Simulation summary

GGA-PBE gives a (110) slab of B2 AlRu (thickness t = 4.2 Å) a work function of 4.55 eV.
GGA-PBE gives Co3O4 (I4_1/amd) (remark: doubtful) a lattice constant a of 5.682 Å and a lattice constant c of 8.029 Å.
GGA-PBEsol gives Zn2SnGeP4 (I-4) a highest zone-centre vibration of the computed cell of 367.1 cm⁻¹ and an energy of mixing from ZnSnP2 and ZnGeP2 in the I-42d structure of 6.349 meV/atom.
GGA-PBEsol predicts that a (001) slab of NaCl-type YbTe (thickness t = 9.3 Å) has a work function of 3.00 eV.
PET-OMat-S (machine-learned potential) gives a (11-20) slab of ordered Ga0.75Al0.25As (P3m1) (thickness t = 6.0 Å) a surface energy of 0.56 J/m².
GGA-PBEsol predicts that a neutral V_{O} center (next to 3 Al and 1 Cu) in Cu2GaAlO4 (C2/m) (32-atom supercell at +2.4% (10-10) epitaxial strain) has a mean outward shift of the defect site's first shell of neighbours of -0.076 Å and a largest shift of a host atom of 0.347 Å.
GGA-PBEsol predicts that Sc2GaAlN4 (P4/mmm) has an elastic Debye temperature of 864.9 K.
GGA-PBEsol predicts that a (101) slab of BaCr2As2 (I4/mmm) (thickness t = 7.6 Å) (remark: not the ground state; doubtful) has a surface energy of 0.99 J/m².
revPBE gives a (110) slab of fluorite-type NiSi2 (thickness t = 11.5 Å) a work function of 4.41 eV. In the lab, NiSi2 (Fm-3m) shows a work function of 5.03 eV.
DFT-LDA gives a (010) slab of TlGaAlP3 (Imm2) (thickness t = 8.0 Å) an ionization potential of 5.28 eV.
MACE-MPA-0 (machine-learned potential) gives chalcopyrite AgAlSe2 a volume of 25.4 Å³ per atom. Experimentally, AgAlSe2 (I-42d) has a volume of 23.83 Å³/atom (diffraction).
PET-OMAD-S (machine-learned potential) predicts that In2Al3Ga3N2As6 (C2) has a volume of 20.6 Å³ per atom.
PBE+U gives a film, in (100) orientation, of MnCoF4 (~10 Å slab cut parallel to {110} of the tetragonal parent structure, with Cl occupying the outermost F sites) an electron affinity of 4.50 eV.
PET-MAD-S 1.6 (machine-learned potential) predicts that CuAgZn4In2Se8 (Amm2) has a transverse speed of sound in a polycrystal of 2.009 km/s and an elastic Debye temperature of 231.1 K.
PW91 gives a C_{N} center (next to 1 Al and 4 Sc) in ScAl2N3 (P-3m1) (1 of 18 replaced) (remark: doubtful) a net spin moment of the cell of 0.939 μB.
GGA-PBE predicts that Hf3ZrPt4Ge4 (P-43m) has a mean electron mass of 1.01 electron masses.
HSE06@PBE gives a (11-20) slab of ordered Al0.5Ga0.5N (P3m1) (thickness t = 7.9 Å) a calculated smallest direct gap of 3.267 eV.
r²SCAN gives a (0001) slab of Mn3Ir (P6_3/mmc) (thickness t = 7.9 Å) (remark: doubtful) a work function of 5.02 eV.
GGA-PBEsol gives a neutral N vacancy (next to 6 Hf) in Hf6ZrInN8 (I4/mmm) (32-atom cell, from the pure elements) a defect formation energy of 3.59 eV.
GGA-PBE predicts that Tl2GeCl3I3 (R3m) has a volume of 36.8 Å³ per atom.
BLYP gives a Na_{Li} center in LiF2H (R-3m) (1 of 16 replaced) a calculated widest gap near the Fermi level of 7.756 eV and a calculated gap between filled and empty levels of 7.756 eV.
optB86b-vdW gives InGaSSe (R3m) (remark: doubtful: it includes the strain energy of another functional's geometry) an energy of formation of -0.58 eV per atom.
GGA-PBEsol predicts that the (100) surface of In3Ga2AlP6 (C2) (18.0 Å film) has an ionization potential of 5.34 eV.
PBE+D3(BJ) predicts that a sheet of WMoS2Te2 (Pm) (1 layer) has a calculated smallest direct gap of 0.233 eV.
DFT-LDA gives a 2D sheet of GeSb2SeTe3 (R3m) (2-layer) a cleavage energy of 0.53 J/m².
HSE06@PBE gives Sr4HfZr3O12 (P4/m) a calculated band gap of 5.67 eV.
rev-vdW-DF2 gives a sheet of CuAlPBr (R3m) (2 layers) a density of states within about 0.2 eV of the Fermi level of 0.479 states/eV per atom.
r²SCAN predicts that a neutral Si_{Co} center in Co3NiSi8 (Pm-3m) (24-atom cell, chemical potentials of the pure elements) has a defect formation energy of 3.12 eV.
revPBE gives a neutral V_{In} center (site 1 of 2) in InGaAlAs3 (Pmm2) (24-atom cell, chemical potentials of the pure elements) (remark: doubtful: it includes the strain energy of another functional's geometry) a defect formation energy of 2.19 eV.
GGA-PBE gives Mg3As2 (C2/m) a highest zone-centre vibration of the computed cell of 337.0 cm⁻¹.
GGA-PBEsol gives a (001) slab of RhSi (P2_1/c) (thickness t = 7.7 Å) (remark: doubtful: it includes the strain energy of another functional's geometry) a surface energy of 1.72 J/m².
GGA-PBE predicts that Br substituting for S in 1T-TaS2 (P-3m1) (1 in 18) has a density of states within about 0.4 eV of the Fermi level of 0.354 states/eV per atom.